We ran WC on zinc-blende CdTe (F-43m) (+1.2% biaxial strain in the (001) plane) and found that its mean atomic volume is 34.2 A^3/atom. Measurements on unstrained CdTe (F-43m) find a volume of 34.01 Å³/atom (diffraction).
When HfTaO4 (R-3m) is calculated with MACE-MPA-0 (machine-learned potential), the mean atomic volume is 10.6 A^3/atom.
When RbVO2F2 (Pnma) is calculated with PBE+U, the mean atomic volume is 19.9 A^3/atom.
When WSO6 (P4mm) is calculated with SevenNet-0 (machine-learned potential), the mean atomic volume is 12.8 A^3/atom.
When ordered Ge0.5Si0.5O2 (F-43m) is calculated with GGA-PBE, the mean atomic volume is 19.6 A^3/atom.
When Li2BiVO6 (R3) is calculated with GGA-PBEsol, the mean atomic volume is 10.4 A^3/atom.
When TiPtNi2Si4 (Pm) (+0.75% uniaxial strain along [001]) is calculated with GGA-PBEsol, the mean atomic volume is 13.4 A^3/atom.
We ran rVV10 on magnesium sulfide (MgS) (F-43m) and found that its mean atomic volume is 22.9 A^3/atom. Measurements on MgS (Fm-3m) find a volume of 17.61 Å³/atom (diffraction).
We ran GGA-PBE on low cristobalite (silica) (-0.5% uniaxial strain along [001]) and found that its mean atomic volume is 15.3 A^3/atom. When unstrained SiO2 (P41212) is measured, the volume is 14.27 Å³/atom (296 K, diffraction).
We ran GGA-PBEsol on Na2HgI4 (I-4) (-2% biaxial strain in the (001) plane) and found that its mean atomic volume is 41.6 A^3/atom.
We ran MACE-MPA-0 (machine-learned potential) on Zr2CuAuIn (Cmmm) and found that its mean atomic volume is 19.6 A^3/atom.
We ran PW91 on NiAs-type NiTe (P63/mmc) (+1% biaxial strain in the (0001) plane) and found that its mean atomic volume is 19.1 A^3/atom. As measured, unstrained NiTe (P63/mmc) has a volume of 18.15 Å³/atom (diffraction).
When Ta2NbN3 (Pmm2) (+1% uniaxial strain along [010]) is calculated with PET-OMat-S (machine-learned potential), the mean atomic volume is 11.7 A^3/atom.
When Fe2AsBr (R-3m) is calculated with PET-OMat-S (machine-learned potential), the mean atomic volume is 18.1 A^3/atom.
When Hg2SSe (R3m) is calculated with Stillinger-Weber (force field), the mean atomic volume is 26.6 A^3/atom.
We ran vdW-DF-C09 on In2Ga2Se3Te (Fmm2) and found that its mean atomic volume is 26.3 A^3/atom.
We ran SevenNet-l3i5 (machine-learned potential) on W3Ge2Si4 (Fmm2) (-1.2% uniaxial strain along [010]) and found that its mean atomic volume is 14.2 A^3/atom.
We ran GGA-PBE on ordered KCl0.5Br0.5 (P4/mmm) and found that its mean atomic volume is 30.6 A^3/atom.
We ran SevenNet-l3i5 (machine-learned potential) on Si2GeO6 (C222) and found that its mean atomic volume is 14.9 A^3/atom.
We ran DFT-LDA on CdSn5Se6 (Cmm2) and found that its mean atomic volume is 25.8 A^3/atom.
When W2Mo2S7Se (P3m1) (at 1 GPa) is calculated with r²SCAN+D3(BJ), the mean atomic volume is 17.9 A^3/atom.
We ran GGA-PBEsol on B1 indium nitride (+0.75% uniaxial strain along [001]) and found that its mean atomic volume is 12.6 A^3/atom. In experiments on unstrained InN (P63mc), the volume is 15.39 Å³/atom (diffraction).
We ran rev-vdW-DF2 on CuMoP2S6 (C2) and found that its mean atomic volume is 19.4 A^3/atom.
When AlInGa2P3As (Ima2) is calculated with PET-OMat-S (machine-learned potential), the mean atomic volume is 22.9 A^3/atom.
We ran GGA-PBE on PbCdSe2 (P3m1) and found that its mean atomic volume is 34.7 A^3/atom.
When titanium orthosilicate (TiSiO4) (P6_3mc) is calculated with r²SCAN, the mean atomic volume is 20.5 A^3/atom.
We ran GGA-PBE on Ca2PI (R-3m) (-1.2% uniaxial strain along [11-20]) and found that its mean atomic volume is 29.9 A^3/atom. Measurements on unstrained Ca2PI (R-3m) find a volume of 29.75 Å³/atom (diffraction).
We ran r²SCAN+rVV10 on SiSbAsO7 (P6_3) (at 20 GPa) and found that its mean atomic volume is 11.2 A^3/atom.
We ran GGA-PBE on YInN2 (P4/nmm) (+0.8% uniaxial strain along [110]) and found that its mean atomic volume is 14.0 A^3/atom.
When perovskite potassium iron(II) fluoride is calculated with GGA-PBEsol (remark: not the ground state), the mean atomic volume is 13.6 A^3/atom. As measured, it has a volume of 13.98 Å³/atom (diffraction).
We ran GGA-PBEsol on TiTaAl2 (P4/mmm) and found that its mean atomic volume is 16.0 A^3/atom.
We ran r²SCAN+rVV10 on MoW (P4/mmm) and found that its mean atomic volume is 16.1 A^3/atom.